When FrBe2BO3F2 (space group R32) (-1% biaxial strain in the (0001) plane) is calculated with PET-MAD-S 1.6+D3(BJ) (machine-learned potential), the mean atomic volume is 13.9 Å^3/atom.

When In3PSb2 (space group P3m1) is calculated with HSE06 hybrid DFT, the mean atomic volume is 31.8 Å^3/atom.

We ran DFT-LDA on Li2HgGeS2Se2 (space group C2) and found that its mean atomic volume is 21.7 Å^3/atom.

Experiment gives unstrained CuSbS2 (Pnma) a volume of 20.69 Å³/atom (diffraction). We ran r2SCAN+rVV10 on chalcostibite CuSbS2 (space group Pnma) (-1% uniaxial strain along [001]) and found that its mean atomic volume is 20.4 Å^3/atom.

When MoSbBi (space group I4/mmm) (at 4 GPa) is calculated with r2SCAN+D3(BJ), the mean atomic volume is 23.5 Å^3/atom.

We ran DFT (PBEsol) on Na2Mg2PBi (space group P4mm) and found that its mean atomic volume is 24.7 Å^3/atom.

Experimentally, MoN (P63mc) at ambient pressure has a volume of 10.01 Å³/atom (diffraction). When MoN (space group P63/mmc) (at 3 GPa) is calculated with DFT (PBEsol), the mean atomic volume is 9.7 Å^3/atom.

When Ru2CuAl3 (space group Cmmm) is calculated with DFT (PBEsol), the mean atomic volume is 13.0 Å^3/atom.

When In2Ga2Sb3As (space group P3m1) (-1.5% biaxial strain in the (0001) plane) is calculated with MS-PBEl, the mean atomic volume is 30.1 Å^3/atom.

When tetragonal BaWO4 is calculated with DFT-LDA, the mean atomic volume is 15.8 Å^3/atom.

When ordered Sc0.75In0.25N (space group Pm-3m) (at 1.5 GPa) is calculated with DFT-LDA, the mean atomic volume is 11.2 Å^3/atom.

When ScLaSi2 (space group Amm2) is calculated with DFT-LDA, the mean atomic volume is 21.3 Å^3/atom.

When inverse spinel Mg2TiO4 (space group Imma) is calculated with rigid-ion Morse (force field), the mean atomic volume is 11.0 Å^3/atom.

We ran WC on NaK3ZrSe4 (space group P-43m) and found that its mean atomic volume is 48.8 Å^3/atom.

When MoFeIr2 (space group I-4m2) is calculated with PET-OMat-S (machine-learned potential), the mean atomic volume is 13.7 Å^3/atom.

We ran DFT (PBEsol) on BaSrCuAs2 (space group Cmc21) and found that its mean atomic volume is 27.0 Å^3/atom.

We ran DFT (PBEsol) on Ga4AlN2As3 (space group R3m) (+1% biaxial strain in the (0001) plane) and found that its mean atomic volume is 18.1 Å^3/atom.

We ran HSE06 hybrid DFT on Mg2HgZn3Se6 (space group P3m1) and found that its mean atomic volume is 25.2 Å^3/atom.

When PNO2F6 (space group C2/m) (at 3 GPa) is calculated with rVV10, the mean atomic volume is 10.7 Å^3/atom.

We ran DFT-LDA on TaPtAl (space group F-43m) and found that its mean atomic volume is 17.7 Å^3/atom.

We ran AM05 on CdHOBr (space group P63mc) and found that its mean atomic volume is 16.4 Å^3/atom.

We ran DFT-LDA on RbAgGaF6 (space group C2) and found that its mean atomic volume is 16.4 Å^3/atom.

We ran r2SCAN+D3(BJ) on HfTa3C4 (space group Cmmm) and found that its mean atomic volume is 11.3 Å^3/atom.

We ran SevenNet-0 (machine-learned potential) on Ca2HgF6 (space group Immm) and found that its mean atomic volume is 14.3 Å^3/atom.

We ran PET-OMAD-S (machine-learned potential) on Ti6C (space group P-31m) and found that its mean atomic volume is 15.2 Å^3/atom.

When TiTaAl2 (space group Cmmm) is calculated with PET-OMAD-S (machine-learned potential), the mean atomic volume is 16.0 Å^3/atom.

We ran DFT (PBEsol) on ordered OsSi0.75Ge0.25 (space group R3) and found that its mean atomic volume is 13.6 Å^3/atom.

As measured, unstrained NiMn (Pm-3m) has a volume of 13.23 Å³/atom (diffraction). We ran MEAM (force field) on B2 NiMn (space group Pm-3m) (+1.5% uniaxial strain along [001]) and found that its mean atomic volume is 11.6 Å^3/atom.

When K2AuCoO4 (space group Pm) is calculated with DFT (PBEsol), the mean atomic volume is 18.4 Å^3/atom.

When Ba6ZrO8 (space group Fm-3m) is calculated with DFT (PBEsol), the mean atomic volume is 20.3 Å^3/atom.

When Hf3C (space group Immm) is calculated with DFT (PBEsol), the mean atomic volume is 17.8 Å^3/atom.

When B2PSb (space group Pmc21) is calculated with r2SCAN meta-GGA, the mean atomic volume is 14.6 Å^3/atom.